Calculated properties

formula  space group  experiment  theory  remark  result
hexagonal diamond Si  P6_3/mmc  band gap = 1.2 eV (4-layer polytype, optical transmission)  GW (G₀W₀@LDA)  -  calculated bandgap 1.03 eV
W2SSe3  P3m1  -  LDA  doubtful: it includes the strain energy of another functional's geometry  enthalpy of formation -0.70 eV/atom